K2CoMnF6 (P4/mmm, tetragonal) / r²SCAN+U / max. atomic moment 4.19 Bohr magnetons / μ_0M_s 0.00 T / lowest energy among non-FM spin configurations, referenced to FM -44 meV per magnetic atom
Rb2TaCl6 (I4/mmm, tetragonal) / r²SCAN+rVV10 / max. atomic moment 0.53 Bohr magnetons / μ_0M_s 0.00 T / lowest energy among non-FM spin configurations, referenced to FM -7 meV per magnetic atom
Ti5PtBi2 (I4/mcm, tetragonal) / PBE / max. atomic moment 0.13 Bohr magnetons / μ_0M_s 0.06 T / magnitude of the spin polarisation P at the Fermi energy 6 % / lowest energy among non-FM spin configurations, referenced to FM 1 meV per magnetic atom
Co2O(SO4) (I4_1/amd, tetragonal) / r²SCAN+rVV10 / max. atomic moment 2.53 Bohr magnetons
RbFeO2 (P4_12_12, tetragonal) / r2SCAN / max. atomic moment 3.48 Bohr magnetons / μ_0M_s 0.00 T / lowest energy among non-FM spin configurations, referenced to FM -481 meV per magnetic atom [measured: RbFeO2 (Pbca): ordered moment 3.925 μB (for Fe, neutron powder diffraction)]
NiVSiO5 (Cc, monoclinic) / r²SCAN+U / max. atomic moment 1.70 Bohr magnetons / μ_0M_s 0.40 T / lowest energy among non-FM spin configurations, referenced to FM 3 meV per magnetic atom
Zr2MnFe3 (P6_3/mmc, hexagonal) / r2SCAN / max. atomic moment 3.05 Bohr magnetons / μ_0M_s 0.93 T / magnitude of the spin polarisation P at the Fermi energy 3 % / lowest energy among non-FM spin configurations, referenced to FM 57 meV per magnetic atom
Na2MnP (P4/nmm, tetragonal) / r2SCAN / max. atomic moment 3.74 Bohr magnetons / μ_0M_s 0.00 T / magnitude of the spin polarisation P at the Fermi energy 0.0 % / lowest energy among non-FM spin configurations, referenced to FM -502 meV per magnetic atom
Y3Fe9Co2B4 (P6/mmm, hexagonal) / r2SCAN / max. atomic moment 2.51 Bohr magnetons / μ_0M_s 0.57 T / magnitude of the spin polarisation P at the Fermi energy 53 % / lowest energy among non-FM spin configurations, referenced to FM -35 meV per magnetic atom
ThFe2P2 (I4/mmm, tetragonal) / r²SCAN+rVV10 / max. atomic moment 0.78 Bohr magnetons / μ_0M_s 0.00 T / magnitude of the spin polarisation P at the Fermi energy 0.0 % / lowest energy among non-FM spin configurations, referenced to FM -159 meV per magnetic atom
CoPd (I4_1/amd, tetragonal) / r2SCAN / max. atomic moment 2.18 Bohr magnetons / μ_0M_s 1.03 T / magnitude of the spin polarisation P at the Fermi energy 65 % / lowest energy among non-FM spin configurations, referenced to FM 96 meV per magnetic atom [measured: Co0.5Pd0.5 (alloy, Fm-3m): ordered moment 1.97 μB (for Co, magnetic diffuse neutron scattering); CoPd (phase not stated): saturation moment per atom 1.16 μB]
KNi4Se2 (Cmmm, orthorhombic) / r²SCAN+rVV10 (remark: the magnetic order is undecided) / max. atomic moment 0.83 Bohr magnetons / μ_0M_s 0.27 T / magnitude of the spin polarisation P at the Fermi energy 21 % / lowest energy among non-FM spin configurations, referenced to FM 0.0 meV per magnetic atom
NaLaRu2O6 (R32, rhombohedral) / r2SCAN / max. atomic moment 1.12 Bohr magnetons / μ_0M_s 0.40 T / magnitude of the spin polarisation P at the Fermi energy 100 % / lowest energy among non-FM spin configurations, referenced to FM 56 meV per magnetic atom
Mn2TiRuO6 (R3, rhombohedral) / r2SCAN / max. atomic moment 3.81 Bohr magnetons / μ_0M_s 0.88 T / magnitude of the spin polarisation P at the Fermi energy 100 % / lowest energy among non-FM spin configurations, referenced to FM 36 meV per magnetic atom
FeF3 (Amm2, orthorhombic) / r²SCAN+U / max. atomic moment 4.09 Bohr magnetons [measured: FeF3 (Fd-3m): ordered moment 3.32 μB (for Fe, by neutron scattering)]
KNa2MnF6 (P-3) / r²SCAN+U (remark: the magnetic order is undecided) / max. atomic moment 4.29 Bohr magnetons / μ_0M_s 0.34 T / lowest energy among non-FM spin configurations, referenced to FM 1 meV per magnetic atom
LiCoS2 (I-42d, tetragonal) / r2SCAN / max. atomic moment 2.08 Bohr magnetons / μ_0M_s 0.00 T / magnitude of the spin polarisation P at the Fermi energy 0.0 % / lowest energy among non-FM spin configurations, referenced to FM -148 meV per magnetic atom
Li2CrN2 (P42/nmc) / r2SCAN (remark: the magnetic order is undecided) / max. atomic moment 1.73 Bohr magnetons / μ_0M_s 0.50 T / magnitude of the spin polarisation P at the Fermi energy 100 % / lowest energy among non-FM spin configurations, referenced to FM 1 meV per magnetic atom
NiBrCl2 (P2/m, monoclinic) / r²SCAN+rVV10 (remark: the magnetic order is undecided) / max. atomic moment 1.59 Bohr magnetons / μ_0M_s 0.24 T / lowest energy among non-FM spin configurations, referenced to FM 0.0 meV per magnetic atom
CrF4 (R-3, rhombohedral) / r2SCAN / max. atomic moment 1.57 Bohr magnetons
Eu2PO3N (Cmc21) / r²SCAN+rVV10 / max. atomic moment 6.68 Bohr magnetons / μ_0M_s 1.62 T / lowest energy among non-FM spin configurations, referenced to FM 13 meV per magnetic atom
CsGdZnTe3 (Cmcm) / PBE / max. atomic moment 6.90 Bohr magnetons / μ_0M_s 0.00 T / lowest energy among non-FM spin configurations, referenced to FM -5 meV per magnetic atom
Cs9Cr5O12Cl12 (I4/m, tetragonal) / r²SCAN+U (remark: the magnetic order is undecided) / max. atomic moment 2.77 Bohr magnetons / μ_0M_s 0.03 T / lowest energy among non-FM spin configurations, referenced to FM 0.0 meV per magnetic atom
LiMnRuBr6 (P312, trigonal) / r²SCAN+U (remark: the magnetic order is undecided) / max. atomic moment 4.55 Bohr magnetons / μ_0M_s 0.00 T / lowest energy among non-FM spin configurations, referenced to FM -1 meV per magnetic atom
RbCuFeF6 (P1, triclinic) / r²SCAN+U / max. atomic moment 4.03 Bohr magnetons / μ_0M_s 0.00 T / lowest energy among non-FM spin configurations, referenced to FM -51 meV per magnetic atom
Li2CuMn3O8 (C2/m, monoclinic) / r²SCAN+U / max. atomic moment 2.68 Bohr magnetons / μ_0M_s 0.67 T / lowest energy among non-FM spin configurations, referenced to FM -15 meV per magnetic atom
NiPtCl6 (R-3, rhombohedral) / r²SCAN+rVV10 / max. atomic moment 1.54 Bohr magnetons / μ_0M_s 0.00 T / lowest energy among non-FM spin configurations, referenced to FM -1 meV per magnetic atom
Cs3MnH5 (I4/mcm, tetragonal) / r2SCAN / max. atomic moment 3.44 Bohr magnetons / μ_0M_s 0.00 T / lowest energy among non-FM spin configurations, referenced to FM -5 meV per magnetic atom
Sc2MnIr5B2 (P4/mbm, tetragonal) / r2SCAN / max. atomic moment 3.74 Bohr magnetons / μ_0M_s 0.00 T / magnitude of the spin polarisation P at the Fermi energy 0.0 % / lowest energy among non-FM spin configurations, referenced to FM -19 meV per magnetic atom [measured: saturation moment per atom 0.12 μB (approximate)]
CrBO3 (Pnma, orthorhombic) / r²SCAN+U / max. atomic moment 2.44 Bohr magnetons / μ_0M_s 0.00 T / lowest energy among non-FM spin configurations, referenced to FM -1 meV per magnetic atom
NaNd2OsO6 (P2_1/c, monoclinic) / r2SCAN (remark: 4f moments left out) / max. atomic moment 1.37 Bohr magnetons / μ_0M_s 0.00 T / lowest energy among non-FM spin configurations, referenced to FM -13 meV per magnetic atom [measured: ordered moment 1.6 μB (double perovskite, for Nd, neutron powder diffraction)]
Gd5Pb3 (P63/mcm) / r2SCAN / max. atomic moment 7.41 Bohr magnetons / μ_0M_s 1.82 T / magnitude of the spin polarisation P at the Fermi energy 80 %